Ba2ZrPbO6 (space group Fm-3m, No. 225), -1% biaxial strain in the (111) plane by MACE-MPA-0 (machine-learned potential) => average volume per atom 15.7 A^3/atom
In3As2Sb (space group P3m1), -1.5% uniaxial strain along [11-20] by PET-OMat-S (machine-learned potential) => average volume per atom 31.7 A^3/atom
CoPt3Ge2Si2 (space group P4mm, No. 99) by PET-OMat-S (machine-learned potential) => average volume per atom 14.8 A^3/atom
CuAu-ordered In0.5Ga0.5Sb (space group P-4m2, No. 115), +2.4% uniaxial strain along [100] by PBE => average volume per atom 34.1 A^3/atom
perovskite KTaO3 by LDA => average volume per atom 12.4 A^3/atom [observed: volume = 12.69 Å³/atom (298 K, diffraction)]
YZrCo4 (space group F-43m), at 15 GPa by PET-OMat-S (machine-learned potential) => average volume per atom 13.1 A^3/atom
RuPdGe (space group P4/nmm, No. 129), +1.5% biaxial strain in the (001) plane by PBE => average volume per atom 15.8 A^3/atom
ordered InGa0.5Al0.5Se3 (space group P-6m2, No. 187) by AM05 => average volume per atom 24.5 A^3/atom
ZnSiN2 (space group P3m1), +2% biaxial strain in the (11-20) plane by PET-MAD-S 1.6 (machine-learned potential) => average volume per atom 10.7 A^3/atom
ScVAs2 (space group R-3m, No. 166), -1.6% biaxial strain in the (0001) plane by PBEsol => average volume per atom 17.4 A^3/atom
chalcopyrite ZnSiAs2, -2% biaxial strain in the (100) plane by PET-MAD-S 1.6 (machine-learned potential) => average volume per atom 21.0 A^3/atom
ordered Zn0.5Hg0.5S0.5Se0.5 (space group R3m, No. 160), +1% biaxial strain in the (0001) plane by PBEsol => average volume per atom 24.1 A^3/atom